We ran PET-MAD-S 1.6+D3(BJ) (machine-learned potential) on a sheet of ZrSSe and found that its mean 2D Young's modulus is 70.92 N/m.

When Pb$_{2}$CGe [#115] is calculated with PET-OMat-S (machine-learned potential), the stiffness matrix element C44 is 27.56 GPa, the Voigt-Reuss-Hill Poisson ratio ν$_{VRH}$ is 0.351, the polycrystalline P-wave velocity is 3.115 km/s, the isotropic aggregate V$_{S}$ is 1.492 km/s and the Debye temperature from elastic constants is 168.5 K.

We ran r2SCAN on Ge$_{4}$TiSnO$_{8}$ [#10] and found that its calculated lowest direct bandgap is 1.181 eV.

When strontium barium zirconium oxide (SrBaZr$_{2}$O$_{6}$) [#123] is calculated with r2SCAN, the total-energy difference E − E(ordered Amm2) is 2.020 meV/atom.

We ran MS2 on zinc-blende CdTe [F-43m] (remark: doubtful: it includes the strain energy of another functional's geometry) and found that its ΔE$_{f}$ is -0.39 eV/atom. When it is measured, the formation enthalpy is -101 kJ/mol (at 298 K, by metal solution calorimetry).

When indium aluminum oxide (InAl$_{3}$O$_{6}$) [#12] is calculated with PBEsol (remark: doubtful), the harmonic mean of the directional hole effective masses is 1.347 m₀.

We ran SevenNet-0 (machine-learned potential) on the Ba-Hg-Pb compound BaHgPb [#12] (+3% (001) biaxial strain) and found that its V/N is 36.0 Å³/atom.

We ran PET-OMat-S (machine-learned potential) on Fe2PtNi5 [Pmmm] (-2.4% biaxial strain in the (100) plane) and found that its E$_{strained}$ − E$_{unstrained}$ is 11.61 meV/atom and its mean biaxial stress (tension positive) is -6.757 GPa.

When aluminum barium niobium oxide (AlBa$_{2}$NbO$_{6}$) [#123] is calculated with PBEsol (remark: doubtful), the average electron effective mass is 0.41 m₀.

When alpha-cristobalite SiO$_{2}$ is calculated with r2SCAN, the energy per atom referenced to the P6422 structure is -3.56 meV/atom.

When alpha′-Ga$_{2}$S$_{3}$ [#9] is calculated with PBE, the smallest first-neighbour distance of sulfur is 2.242 Å and the maximum distance from S to its first-shell neighbors is 2.375 Å.

When Sn$_{3}$GeO$_{4}$ [#8] (at a pressure of 8 GPa) is calculated with LDA, the average electron effective mass is 0.25 m₀.

When HfGeTi$_{2}$O$_{8}$ [#25] (+2.25% [010]/[001] shear strain) is calculated with r2SCAN0, the calculated lowest direct bandgap is 4.970 eV.

When TlMn$_{4}$SbO$_{9}$ [#12] is calculated with PBE+U, the lattice parameter along the a axis is 19.95 Å, the length of lattice vector b is 3.847 Å, the lattice parameter c is 11.78 Å and the lattice angle β of the conventional cell is 112.0 °.

We ran PBEsol on ScGa2AlO6 [R3] and found that its average electron effective mass is 0.37 m₀.

When strontium aluminum tin oxide (SrAl$_{2}$SnO$_{6}$) [#155] (cell parameters taken from BaAl$_{2}$SnO$_{6}$) is calculated with PBEsol (remark: doubtful), the harmonic mean of the directional hole effective masses is 2.159 m₀.

When InBP2 [R3m] (at 4.5 GPa) is calculated with PBE, the density of states at the Fermi level is 0.173 states/eV per atom and the ⟨v$_{F}$⟩ is 4.657 10⁵ m/s.

When Ga$_{4}$AlP$_{4}$As [#44] is calculated with MACE-MPA-0 (machine-learned potential), the V/N is 21.4 Å³/atom.

When beta-Ge3N4 [P63/m] is calculated with r2SCAN, the V/N is 12.3 Å³/atom.

We ran LDA on lead zinc selenide (PbZnSe$_{2}$) [#140] and found that its V/N is 22.5 Å³/atom.

When Zn$_{3}$S$_{2}$Te [#156] is calculated with SevenNet-0 (machine-learned potential), the stiffness matrix element C44 is 17.91 GPa, the Voigt-Reuss-Hill Poisson ratio ν$_{VRH}$ is 0.350, the polycrystalline P-wave velocity is 4.348 km/s, the isotropic aggregate V$_{S}$ is 2.087 km/s and the Debye temperature from elastic constants is 245.1 K.

When kochkarite (PbBi$_{4}$Te$_{7}$) [#164] (-0.75% (0001) biaxial strain) is calculated with PET-OMAD-S+D3(BJ) (machine-learned potential), the E$_{strained}$ − E$_{unstrained}$ is 0.450 meV/atom and the mean biaxial stress (tension positive) is -0.325 GPa.

We ran PET-OMAD-S (machine-learned potential) on Cd$_{3}$SSe$_{2}$ [#146] (+2% (0001) biaxial strain) and found that its V/N is 27.6 Å³/atom.

We ran HSE03 on zinc-blende CdS [F-43m] and found that its calculated bandgap is 1.93 eV. Experimentally, it has a band gap of 2.42 eV (sphalerite, 298 K).